Task: estimate the MS0 result for cubic TiIrZnAl (No. 216) (remark: doubtful: the gap is so narrow that the bands may be inverted).
Answer: conduction-band effective mass 1.23 m_0

Q: What does DFT-HSE06 give for tetragonal KLaHf2O6 (No. 123)?
A: The crystal density is 7.670 g/cm³, the avg. NN distance rNN is 2.201 Å, the cell length a is 4.075 Å, the c-axis length is 8.226 Å and the average distance from the Hf site to its 6 nearest neighbors is 2.057 Å.

Q: What does r2SCAN+SOC give for orthorhombic YGaAl2N4 (No. 25)?
A: The conduction-band effective mass is 0.57 m_0.

Task: estimate the DFT-r2SCAN result for rhombohedral Mg2SnGeO6 (No. 146) (remark: without LO-TO splitting).
Answer: highest Γ-point phonon frequency 672 cm⁻¹

Q: What does DFT-PBEsol give for Ta2Nb2CN (P3m1) (+2% biaxial strain in the (11-20) plane, other dimensions held) (remark: without LO-TO splitting)?
A: The highest Γ-point phonon frequency is 638 cm⁻¹.

Q: What does DFT-r2SCAN give for anatase-type tin(IV) oxide?
A: The V/N is 13.7 Å³ per atom.
In experiments on SnO2 (P42/mnm), the volume is 11.91 Å³/atom (diffraction).

Task: estimate the DFT-HSE06 result for Fe2CoGe (P4/mmm).
Answer: magnetization M 1.98 μB per atom
In the lab, Fe2CoGe (F-43m) shows a saturation moment per atom of 1.25 μB (polycrystal, 5 K, SQUID magnetometry at 5 T).

Task: estimate the DFT-r2SCAN result for Ni2CuZn (C2/m) (on the lattice of Ir2CuZn).
Answer: magnetization M 0.22 μB per atom

Task: estimate the MS-B86bl result for tetragonal AgGa2Ge (No. 123).
Answer: formation energy from the elements 0.09 eV atom⁻¹

Q: What does PET-MAD-S 1.6 (machine-learned potential) give for rhombohedral In3B2AsSb4 (No. 160)?
A: The lowest optical phonon frequency at Γ (imaginary shown as negative) is 26.15 cm⁻¹.

Q: What does DFT-HSE06 give for monoclinic K2AcYSe4 (No. 10)?
A: The calculated direct band gap is 3.037 eV.

Q: What does BEEF-vdW give for Rb2BeO2 (I4/mmm)?
A: The formation energy from the elements is -1.82 eV atom⁻¹.

Q: What does DFT-HSE06 give for Zn2TeSe (Cm)?
A: The speed of sound (longitudinal, polycrystalline) is 3.313 km/s, the shear sound speed (polycrystalline) is 1.481 km/s and the Debye temperature from elastic wave velocities is 158.5 K.

Q: What does DFT-PBEsol give for orthorhombic Nb3Mo3RuIr (No. 25)?
A: The density of states N(E) averaged over approximately EF ± 0.2 eV is 0.968 states/eV per atom, the G_VRH is 105.6 GPa, the VRH-averaged elastic modulus E is 279.5 GPa, the Poisson's ratio (Hill) is 0.323, the speed of sound (longitudinal, polycrystalline) is 5.983 km/s and the shear sound speed (polycrystalline) is 3.058 km/s.

Task: estimate the DFT-PBEsol result for monoclinic In2GaAlSe4 (No. 5) (remark: without LO-TO splitting).
Answer: highest Γ-point phonon frequency 359 cm⁻¹

Q: What does MACE-MPA-0 (machine-learned potential) give for orthorhombic Ti6HfNb2In3 (No. 65)?
A: The V/N is 18.9 Å³ per atom.

Q: What does PBEsol+D4+SOC give for orthorhombic FrK3Br4 (No. 65) (remark: without LO-TO splitting)?
A: The highest Γ-point phonon frequency is 135 cm⁻¹.

Q: What does DFT-r2SCAN give for orthorhombic GaBAsSb (No. 24)?
A: The formation energy from the elements is 0.02 eV atom⁻¹.

Task: estimate the DFT-HSE06 result for trigonal Ge3STe5 (No. 156) (on the lattice of Zr3STe5).
Answer: calculated energy band gap 0.00 eV

Q: What does SCAN give for orthorhombic nickel monosilicide (No. 59) (+1.12% shear strain between [001] and [010])?
A: The density of states N(E) averaged over approximately EF ± 0.2 eV is 0.254 states/eV per atom, the mean Fermi velocity ⟨vF⟩ is 6.108 10⁵ m/s, the strain-induced change in total energy is 0.556 meV per atom and the tangential stress is 1.407 GPa.

Task: estimate the WC result for rhombohedral Ba2AgSb (No. 160).
Answer: formation energy from the elements -0.54 eV atom⁻¹

Q: What does DFT-HSE06 give for tetragonal HfNb2VC4 (No. 123)?
A: The calculated energy band gap is 0.00 eV.

Task: estimate the DFT-r2SCAN result for K2ZnSnBi2 (P3m1).
Answer: formation energy from the elements -0.31 eV atom⁻¹

Task: estimate the MACE-MPA-0 (machine-learned potential) result for rhombohedral Y2Ir3Zn (No. 166).
Answer: bulk modulus K 156 GPa

Task: estimate the DFT-r2SCAN result for tetragonal La2AuAl7 (No. 115).
Answer: calculated energy band gap 0.00 eV

Q: What does DD-r2SCANH give for triclinic H2ScBr5 (No. 1)?
A: The calculated energy band gap is 5.19 eV.

Q: What does DFT-r2SCAN give for tetragonal BaSr5Mg2Ag4 (No. 139)?
A: The lowest optical phonon frequency at Γ (imaginary shown as negative) is 39.79 cm⁻¹.

Q: What does MS2 give for ScLiGa2 (R-3m) (on the lattice of ScCuGa2)?
A: The density of states N(E) averaged over approximately EF ± 0.2 eV is 0.378 states/eV per atom and the mean Fermi velocity ⟨vF⟩ is 5.717 10⁵ m/s.

Task: estimate the DFT-PBEsol result for rhombohedral K2InBiI6 (No. 148).
Answer: G_VRH 4.48 GPa, VRH-averaged elastic modulus E 12.08 GPa, C11 19.00 GPa, C12 10.48 GPa and C13 11.51 GPa

Task: estimate the r2SCAN+D3(BJ) result for rhombohedral magnesium diiodide (No. 166).
Answer: formation energy from the elements -1.47 eV atom⁻¹
When MgI2 (P-3m1) is measured, the formation enthalpy is -1.258 eV/atom (298 K).

Q: What does PET-OMat-S (machine-learned potential) give for Pd5Au (P4/mmm)?
A: The lowest optical phonon frequency at Γ (imaginary shown as negative) is 55.74 cm⁻¹.

Task: estimate the OFR2 result for trigonal ScAlN2 (No. 156) (+1% biaxial strain in the (11-20) plane).
Answer: strain-induced change in total energy 1.729 meV per atom and average of the two in-plane principal stresses (tension taken as positive) 2.531 GPa